TiVO4 (space group Cm) / DFT (LDA) (remark: doubtful: it includes the strain energy of another functional's geometry) / formation energy: -3.05 eV per atom
δ-titanium hydride (space group Fm-3m) / rSCAN / formation energy: -0.57 eV per atom; vs measured: formation enthalpy -0.4502 eV/atom (reaction calorimetry with H2 gas at 323 K)
TaNbO5 (space group Cm) / DFT-PBEsol / formation energy: -2.83 eV per atom
NaLiH2 (space group P4/mmm) / DFT-PBE / formation energy: -0.24 eV per atom
TiHf3Se2Te6 (space group P3m1) / PET-MAD-S 1.6 (machine-learned potential) (remark: doubtful: it includes the strain energy of another functional's geometry) / formation energy: -0.91 eV per atom
SrAl2SnO6 (space group R32) / SevenNet-0 (machine-learned potential) / formation energy: -2.46 eV per atom
cubic Y2O3 (space group Ia-3) / DFT-PBE / formation energy: -3.55 eV per atom; vs measured: formation enthalpy -455.4 kcal/mol, or -3.95 eV/atom (cubic, 298 K)
Ta2NbSi6 (space group C222) / DFT-r2SCAN (remark: doubtful: it includes the strain energy of another functional's geometry) / formation energy: -0.47 eV per atom
ZrSe2 (zirconium diselenide) (space group Fm-3m) / SevenNet-l3i5 (machine-learned potential) / formation energy: -1.08 eV per atom
MgZnSn2O6 (space group R3) / PBE+D3 / formation energy: -1.73 eV per atom
NiPtGeSi (space group Pmn21) / DFT-PBEsol / formation energy: -0.54 eV per atom
Hg2SeTe (space group P3m1) / DFT (LDA) / formation energy: -0.17 eV per atom
Eu2Zn2As3 (space group C2/m) / PBE+U / formation energy: -0.80 eV per atom
LuZnFeO4 (space group R3m) / DFT-PBEsol / formation energy: -2.13 eV per atom
Ga2SeS (space group R3m) / PET-OMAD-S+D3(BJ) (machine-learned potential) / formation energy: -0.62 eV per atom
Ta4CN (space group P31m) / DFT-PBEsol / formation energy: -0.86 eV per atom